DFT results

InSb (Pmna) | r²SCAN | volume 28 Å³/atom; vs experimental value: InSb (F-43m): volume = 33.85 Å³/atom (diffraction)
GeSi5C6 (P-4m2) | r²SCAN | volume 11 Å³/atom
Ni5In2Pb (I4/mmm) | PBEsol | volume 14 Å³/atom
wurtzite ZnSe, -1.5% strain applied along the [11-20] axis | SOGGA11 | volume 24 Å³/atom; vs experimental value: unstrained ZnSe (P63mc): volume = 22.39 Å³/atom (diffraction)
NaLiHfTeO6 (R3) | SevenNet-l3i5 (machine-learned potential) | volume 13 Å³/atom
Cd3MgZn2Se5Te (Cm) | HSE06 | volume 28 Å³/atom
Ba3Cu2O5 (Immm) | PBEsol | volume 16 Å³/atom
Ta11Mo (Cmmm) | r²SCAN | volume 18 Å³/atom
Cd5S4Se (R3m), -0.5% (0001) biaxial strain | Stillinger-Weber (force field) | volume 25 Å³/atom
Ba3NiO4 (R-3c), +2% strain applied along the [0001] axis | PET-OMat-S (machine-learned potential) | volume 19 Å³/atom
PtRu8 (I4/mmm) | GFN1-xTB (tight binding) | volume 15 Å³/atom
α-CF4 (C2/c), at 0.5 GPa | PET-OMat-S+D3(BJ) (machine-learned potential) | volume 13 Å³/atom; vs experimental value: CF4 (C2/c) at ambient pressure: volume = 13.32 Å³/atom (diffraction)
Mn3P (I-4) | PBEsol | volume 11 Å³/atom; vs experimental value: volume = 12.13 Å³/atom (diffraction)
SrCu2BiF8 (P-1) | PBEsol | volume 14 Å³/atom
Zn2CdO3 (Cmc21) | SevenNet-0+D3(BJ) (machine-learned potential) | volume 13 Å³/atom
NiAgIr6 (P4/mmm) | r²SCAN | volume 14 Å³/atom
HfVNi4Si4 (Cmmm) | MACE-MPA-0 (machine-learned potential) | volume 13 Å³/atom
Nb2Pt3 (Immm) | r²SCAN | volume 16 Å³/atom
Ti2FeIr2PdZnGa (I212121), +1.2% strain applied along the [100] axis | SevenNet-l3i5 (machine-learned potential) (remark: doubtful: it relaxed to a cell whose proportions differ from the given one's by over 8%) | volume 14 Å³/atom
Cu2CoGaSe4 (Fmm2), parallel spin alignment | LDA | volume 20 Å³/atom
CdSnBi2 (Pmmn) | PBEsol | volume 28 Å³/atom
Ta6AlGaP (P-6) | HSEsol | volume 16 Å³/atom
Na2LiNiH6 (Fm-3m), at 3 GPa | MACE-MPA-0 (machine-learned potential) | volume 9 Å³/atom
CdPbSeTe (P4/nmm), at 3 GPa | PBEsol | volume 27 Å³/atom